A neutral Pt vacancy (site 2 of 5) in Pt5S4Se5Te (P3m1) (45-atom cell, from the pure elements) was studied in DFT-r2SCAN (remark: doubtful: it includes the strain energy of another functional's geometry), where its defect formation energy equals 3.61 eV.
Within vdW-DF-cx, the (010) surface of In2ZrTe3 (C2/m) (6.4 Å film) is found to have a work function φ of 4.46 eV.
The (11-20) surface of trigonal KLi2LuSb2 (P-3m1) (9.2 Å thick) was studied in DFT-r2SCAN, where its electron affinity χ equals 2.36 eV.
orthorhombic ZrGeSiN4 (I212121) was studied in DFT-HSE06, where its calculated largest E_g near the Fermi energy equals 3.784 eV and its calculated energy separation between the highest filled and lowest empty states equals 3.784 eV.
Within DFT-PBEsol, the (110) surface of tetragonal Zr2AuAg (P4/mmm) (6.5 Å thick) is found to have a mean density of states in a window of roughly ±0.2 eV centred on E_F of 1.065 states/eV per atom.
Within OFR2, TaNbO5 (Cm) (remark: doubtful: it relaxed to a cell whose proportions differ from the given one's by over 8%) is found to have a volume of 17.2 A^3/atom.
orthorhombic TaV5W6 (Immm) was studied in DFT-r2SCAN, where its a equals 4.388 Å, its lattice parameter b equals 6.196 Å, its lattice parameter c equals 13.10 Å, its density ρ equals 14.35 g/cm^3, its mean nearest-neighbour distance equals 2.644 Å and its minimum nearest-neighbour distance equals 2.622 Å.
The (100) surface of orthorhombic RbHS (Cmcm) (9.8 Å thick) was studied in DFT-PBEsol, where its ionization potential equals 4.39 eV.
Lu replacing Hf (site 3 of 4) in monoclinic Hf4SSe3Te4 (Pm) (1 out of 8) was studied in r²SCAN+D3(BJ), where its substitutional energy equals -0.51 eV.
The (11-20) surface of rhombohedral Pb2STe (R3m) (12.8 Å thick) was studied in DFT-PBEsol, where its electron affinity χ equals 3.51 eV.
Within DFT (LDA), I replacing Te (site 5 of 7) in triclinic MgCd5HgTe7 (P1) (1 out of 14) (remark: doubtful: it includes the strain energy of another functional's geometry) is found to have a substitutional energy of 0.39 eV.
Y replacing Sc in orthorhombic ScCuZrSe4 (Imma) (1 out of 4) was studied in DFT-HSE06, where its calculated largest E_g near the Fermi energy equals 0.565 eV and its calculated energy separation between the highest filled and lowest empty states equals 0.565 eV.
TaNb2Mn3 (P4/mmm) was studied in DFT-PBEsol, where its bulk elastic modulus equals 246 GPa.
Within AM05, rhombohedral Pd3Sn (R-3m) is found to have a volume of 15.7 A^3/atom. In experiments on Pd3Sn (Pm-3m), the volume is 15.71 Å³/atom (diffraction).
tetragonal BaMgAsH (P4/nmm) was studied in DFT-PBEsol, where its directionally averaged hole effective mass (harmonic mean) equals 0.408 m_e, its arithmetic mean of the Voigt and Reuss shear moduli equals 26.09 GPa, its modulus of elasticity (Hill average) equals 63.94 GPa, its elastic modulus C11 equals 94.59 GPa and its elastic modulus C12 equals 15.00 GPa.
Within r²SCAN+D3(BJ), Sn replacing Al in rhombohedral Ti2AgAl3 (R-3m) (1 out of 12) (remark: doubtful: it includes the strain energy of another functional's geometry) is found to have a substitutional energy of 0.97 eV.